{"formula": "coronene (C24H12)", "case": "under 1 GPa pressure", "xc": "r2SCAN+D3(BJ)-ATM", "theoretical E_g (direct) [eV]": 2.601, "observed": "C24H12 (P21/c): optical gap 2.8 eV (film, 100 nm, electron energy-loss spectroscopy)"}
{"formula": "AgS2TaO7", "sg": "Cmcm", "xc": "LDA", "theoretical E_g (direct) [eV]": 2.219}
{"formula": "B4 MgS", "xc": "HSE12s", "theoretical E_g (direct) [eV]": 4.606}
{"formula": "Cd2ZnSSe2", "sg": "Cmc2_1", "xc": "HSE06", "theoretical E_g (direct) [eV]": 1.993}